Calculated properties

## zincblende zinc sulfide, biaxially strained by -2% in the (001) plane
LDA results
remark: without LO-TO splitting
highest zone-center phonon: 304 cm⁻¹
lab value: unstrained ZnS (F-43m): highest zone-centre phonon 277.5 cm⁻¹ (16 K, Raman scattering)

## BaO₂ (barium peroxide) in I4/mmm, at the lattice parameters of SrO₂
PBE results
remark: without LO-TO splitting
highest zone-center phonon: 888 cm⁻¹
lab value: unstrained BaO2 (I4/mmm): highest zone-centre phonon 843 cm⁻¹ (powder, Raman)